Calculated properties

| crystal | symmetry | system | theory | remark | result | expt. |
|---|---|---|---|---|---|---|
| Co-In compound CoIn2 | Fddd | uniaxial [001] strain of +1.5% | AM05 | - | density of states N(E) averaged over approximately E_F ± 0.4 eV 0.959 states/eV per atom | - |
| CdMnSSe | Pmm2 | antiferromagnetic order between adjacent (110) planes | SCAN+rVV10 | doubtful: it includes the strain energy of another functional's geometry | energy relative to the FM-initialized state -102.3 meV per Mn atom | - |
| Ba-Ag-Sn compound BaAg2Sn3 | P6/mmm | - | SevenNet-l3i5 (machine-learned potential) | without LO-TO splitting | highest Γ-point phonon frequency 94 cm^-1 | - |
| BaP2O4H4 | Ccce | - | GW (G₀W₀@PBEsol) | - | computed minimum direct energy gap 7.696 eV | - |
| fergusonite LuNbO4 | - | +2% axial strain along [010] at fixed cross-section | HSE06 hybrid DFT | - | computed minimum direct energy gap 5.411 eV; harmonic mean of the directional hole effective masses 1.684 m_e; strain energy per atom 3.362 meV/atom; uniaxial tensile stress (negative in compression) 4.392 GPa | - |
| C10H4F2O2S | Pnma | external pressure of 1.5 GPa | r2SCAN+rVV10 | - | V/N 10.1 A^3/atom | C10H4F2O2S (Pnma) at ambient pressure: volume 11.22 Å³/atom (120 K, diffraction) |
| bismuth vanadium fluoride BiVF6 | Fm-3m | - | r2SCAN meta-GGA | - | E_form -2.85 eV/atom | - |
| Pb2SSe | P4/mmm | [001], [110] shear strain component = +4.5% | PET-OMAD-S (machine-learned potential) | - | strain energy per atom 1.962 meV/atom; stress in shear 0.522 GPa | - |